DFT results

Compound  Symmetry  System  measured  Method  Remark  Result
Al9Ga13In2N15P9  Cm, No. 8  middle dopant pair  -  DFT-r2SCAN  -  shortest distance between the two In atoms 4.023 Å
MnTaTi(110) surface  I4mm, No. 107  t_film = 10.7 Å  -  HISS  -  calculated band gap 0.00 eV
Ni5PtGeSi5  Pm, No. 6  -  -  HSE12s  -  density of states within about 0.4 eV of the Fermi level 0.210 states/eV per atom
Sr4Mg4GaSiSn2  Pm, No. 6  -  -  DFT-HSE06  -  density of states within about 0.4 eV of the Fermi level 0.220 states/eV per atom
V2Te3  C2/m, No. 12  -  -  HSE12s  -  density of states within about 0.2 eV of the Fermi level 0.283 states/eV per atom
CaSrNI  P63mc, No. 186  S_I defect, 1 in every 8 substituted  -  DFT-r2SCAN  -  lattice constant a 3.906 Å; lattice constant c 14.71 Å; mean distance from the doped site to its 6 nearest neighbours 3.087 Å; change in volume per atom -2.139 %
Zr2Hf2Y3LaO14  C2/m, No. 12  -  -  LAK  doubtful: it includes the strain energy of another functional's geometry  energy of formation -3.92 eV per atom
Ga4PAs2Sb  Amm2  neutral Sb vacancy, 32-atom cell  -  DFT-PBEsol  doubtful: the moment doesn't fit the electron count, so bands are partly filled on this k-mesh  net spin moment of the cell 0.630 μB; largest spin moment on one atom 0.055 μB
TiNbWN3  P3m1  -  -  SCAN  -  density of states within about 0.4 eV of the Fermi level 0.277 states/eV per atom
Nb3CaO6  Immm, No. 71  -  -  WC  -  density of states within about 0.4 eV of the Fermi level 0.409 states/eV per atom
Al4Pt5PdCa2  Cmmm, No. 65  -  -  DFT-r2SCAN  doubtful  density of states within about 0.4 eV of the Fermi level 0.251 states/eV per atom
Co3Ir3WNb  Amm2, No. 38  Rh_Ir defect (site 1 of 2), 1 in every 12 substituted  -  DFT-PBEsol  -  substitution energy 0.14 eV
TiSrBa5O8  Immm, No. 71  -  -  DFT-PBEsol  -  energy of formation -2.78 eV per atom
W5S7Se3  Cm  Te substituting for Se (site 3 of 3), 1 in 9  WS1.4Se0.6 (alloy, P63/mmc): optical gap = 1.81 eV (1 layer, micro-photoluminescence peak)  HSE06+D3(BJ)  -  calculated widest gap near the Fermi level 1.528 eV; calculated gap between filled and empty levels 1.528 eV
Al4In2P5Sb  P3m1, No. 156  Cu_i× defect, 36-atom supercell  -  DFT (LDA)  doubtful  net spin moment of the cell 0.001 μB; largest spin moment on one atom 0.000 μB
ordered ZrSe1.5Te0.5  C2/m, No. 12  2D slab, 1-layer-thick film  -  HSE06+D3  -  mean distance to the nearest neighbour 2.708 Å; height between the outermost atoms 3.797 Å; lattice constant a 3.842 Å; lattice constant b 13.25 Å
Rh6SnSb  Fm-3m  In substituting for Sn, 1 in 4  -  DFT-PBEsol  -  substitution energy 0.67 eV
CeTe2  P4/nmm  neutral Te vacancy (5-fold site), 24-atom cell, Ce-rich  -  MACE-MPA-0 (machine-learned potential)  -  defect formation energy 1.05 eV
MgLaSn  P4/nmm  -  -  r2SCAN+SOC  -  density of states within about 0.2 eV of the Fermi level 0.863 states/eV per atom
SrAg2Al3  P6/mmm  Cu substituting for Ag, 1 in 12  -  DFT-r2SCAN  -  lattice constant a 5.619 Å; lattice constant c 4.389 Å; mean distance from the doped site to its 6 nearest neighbours 2.655 Å; change in volume per atom -0.904 %
PdSrSb(11-20) surface  P-6m2, No. 187  t_film = 9.1 Å  -  HISS+SOC  doubtful: it includes the strain energy of another functional's geometry  surface energy 0.90 J/m²
Ni4Pd  -  thin (110)-oriented layer, approximately 9 Å thick, {100} in cubic notation, with gold replacing the outermost palladium  -  DFT-PBEsol  -  mean distance to the nearest neighbour 2.414 Å; height between the outermost atoms 7.836 Å; distance from a replaced site to the nearest atom of the rest of the film 2.683 Å
Al4ScY5  P4/mmm, No. 123  V_Sc× defect, 40-atom supercell  -  rev-vdW-DF2  -  density of states within about 0.4 eV of the Fermi level 0.777 states/eV per atom
Al4Ni3Ru3Nb2  P1, No. 1  Ru_Ni× defect (site 2 of 3), 36-atom supercell  -  DFT-r2SCAN  -  density of states within about 0.4 eV of the Fermi level 0.497 states/eV per atom